At the r2SCAN+U level, triclinic Ti5O9 (#2) shows a mean atomic volume of 10.7 Å3/atom. Experimentally, it has a volume of 10.61 Å³/atom (diffraction).
According to DFT-r2SCAN, orthorhombic VAg2LiS4 (#31) has a mean atomic volume of 21.6 Å3/atom.
According to DFT-r2SCAN, rhombohedral MgB2N2 (#166) has a mean atomic volume of 7.2 Å3/atom.
According to DFT-r2SCAN, orthorhombic Mg2OSe (#59) has a mean atomic volume of 15.1 Å3/atom.
According to r2SCAN+U, Zn3Ni13O16 (Im-3m) has a mean atomic volume of 9.2 Å3/atom.
At the DFT-r2SCAN level, rhombohedral PtZnO3 (#148) shows a mean atomic volume of 10.8 Å3/atom.
At the HSEsol level, monoclinic Mg3CuRbTe4 (#6) shows a mean atomic volume of 35.3 Å3/atom.
According to r2SCAN+rVV10, monoclinic Al2GaSb3 (#9) has a mean atomic volume of 28.9 Å3/atom.
According to DFT-HSE06, pseudobrookite-type TiGa2O5 has a mean atomic volume of 11.1 Å3/atom.
According to r2SCAN+rVV10, K2MnV2O7 (P-421m) has a mean atomic volume of 16.5 Å3/atom.
According to r2SCAN+rVV10, monoclinic Sr3GeS2 (#12) has a mean atomic volume of 28.2 Å3/atom.
At the DFT-r2SCAN level, orthorhombic GaMn6TmGe5 (#35) shows a mean atomic volume of 15.5 Å3/atom.